Simulation summary

At the HSEsol level, orthorhombic strontium titanate (No. 38) shows a calculated band gap of 3.4 eV. Experimentally, SrTiO3 (Pm-3m) has a band gap of 3.2 eV (powder, photoelectrochemical photocurrent spectrum).

At the HSE06@PBE level, orthorhombic antimony(III) oxyfluoride (No. 33) shows a calculated band gap of 4.5 eV.

At the r2SCAN level, rocksalt calcium oxide (at 4 GPa) shows a calculated band gap of 4.2 eV. In experiments on CaO (Fm-3m) at ambient pressure, the band gap is 7.0 eV.

According to PBE0@PBE, monoclinic W4S3Se4Te (No. 8) (+1.6% uniaxial strain along [010]) has a calculated band gap of 1.9 eV.

According to PBE0, GeSn5N8 (Pm) has a calculated band gap of 2.0 eV.

At the SCAN level, Ge5STe4 (I4/mmm) (at 1.5 GPa) shows a calculated band gap of 0.0 eV.

At the PBEsol+U level, rhombohedral AlInZn3O6 (No. 160) shows a calculated band gap of 1.8 eV.

At the HSE06 level, β-molybdenum disilicide shows a calculated band gap of 0.6 eV.